| formula | symmetry | system | experiment | functional | theoretical direct gap E_g^dir [eV] |
|---|---|---|---|---|---|
| calcite-type FeBO3 | R-3c | - | - | r2SCAN+U | 2.63 |
| Cu2MgSiS4 | Pmn21 | single point on the r2SCAN geometry | band gap 3.2 eV (orthorhombic) | r2SCAN0 | 4.06 |
| delafossite AgInO2 | - | - | smallest direct gap 3.0 eV (3-layer polytype, powder, diffuse reflectance) | r2SCAN+D3 | 1.54 |
| ZnIn2Te4 | I-4 | - | smallest direct gap 1.87 eV (reflectivity) | HSE06+D3 | 1.83 |
| pyrite-type NiS2 | - | - | - | PBE+U | 1.65 |
| Na2CdSnS4 | C2 | - | - | HSE06 | 3.07 |
| BiO(IO3) | Pca21 | on the r2SCAN+rVV10 structure | - | PBE0 | 4.52 |
| titanite-type CaSi2O5 | C2/c | - | - | PBE0 | 7.94 |
| Pd3P2S8 | P-3m1 | geometry optimized at the r²SCAN+rVV10 level | - | G0W0 from r2SCAN, plus r2SCAN's shift by spin-orbit coupling | 2.72 |
| KY(TeO3)2 | Pnma | - | - | HSE06+D3 | 4.08 |
| CsBi4Te6 | C2/m | - | band gap 0.1 eV (powder, 295 K, infrared diffuse reflectance) | LAK | 0.54 |
| Sr2AlNbO6 | Fm-3m | - | - | PBE0 | 5.37 |
| CsCuZrS3 | Cmcm | - | band gap 1.42 eV (diffuse reflectance) | r2SCAN | 0.88 |
| H3PO4 | P21/c | - | - | HSE06 | 7.85 |
| Rb5Li6B11O22 | C2 | - | - | r2SCAN0 | 7.31 |
| Cs2ZnGe3Te8 | P212121 | - | band gap 1.07 eV (orthorhombic) | optB88-vdW | 0.38 |